Task: estimate the r2SCAN meta-GGA result for tetragonal ordered Sn0.25Si0.75 (space group P-4m2) (under an applied pressure of 2 GPa).
Answer: atomic volume 22.8 Å3/atom

Task: estimate the r2SCAN+rVV10 result for tetragonal CdCu2GeTe4 (space group I-42m) (under an applied pressure of 1.5 GPa).
Answer: atomic volume 27.5 Å3/atom

Task: estimate the TM result for trigonal Hf6N2O (space group P-31m) (under an applied pressure of 5 GPa).
Answer: atomic volume 14.7 Å3/atom

Q: What does HISS give for Ge5C (space group P21) (+3% uniaxial strain along [010]) (remark: doubtful: it relaxed to a cell whose proportions differ from the given one's by over 8%)?
A: The atomic volume is 17.2 Å3/atom.

Q: What does GAM give for rhombohedral TlAgNa2Cl6 (space group R3)?
A: The atomic volume is 26.9 Å3/atom.

Task: estimate the r2SCAN+D3(BJ) result for montroydite (HgO) (space group Pnma).
Answer: atomic volume 16.3 Å3/atom
Measurements on it find a volume of 16.07 Å³/atom (diffraction).

Task: estimate the r2SCAN meta-GGA result for tetragonal AuLa2Sb (space group P4/mmm).
Answer: atomic volume 28.9 Å3/atom

Task: estimate the SevenNet-l3i5 (machine-learned potential) result for orthorhombic CdCu2SiS2Se2 (space group Fmm2) (under an applied pressure of 2 GPa).
Answer: atomic volume 20.7 Å3/atom

Q: What does DFT (PBEsol) give for InGa4Al3As8 (space group R3m)?
A: The atomic volume is 23.4 Å3/atom.

Task: estimate the HISS result for tetragonal ordered GaSb0.2As0.8 (space group I-4m2).
Answer: atomic volume 23.5 Å3/atom

Task: estimate the r2SCAN meta-GGA result for tetragonal ordered Ca3Mg0.5Cd1.5In (space group I4mm).
Answer: atomic volume 28.4 Å3/atom

Task: estimate the HSE06 hybrid DFT result for trigonal CsGeSb (space group P3m1).
Answer: atomic volume 36.1 Å3/atom

Task: estimate the r2SCAN+D3(BJ)-ATM result for triclinic TaS2IBr (space group P-1).
Answer: atomic volume 26.8 Å3/atom

Task: estimate the mBEEF result for TiNbRu (space group I4mm).
Answer: atomic volume 15.6 Å3/atom

Q: What does MS0 give for tetragonal Li2CsCl3 (space group P-4m2)?
A: The atomic volume is 25.2 Å3/atom.

Task: estimate the PET-MAD-S 1.6+D3(BJ) (machine-learned potential) result for InGa4Sb3P2 (space group Imm2).
Answer: atomic volume 25.8 Å3/atom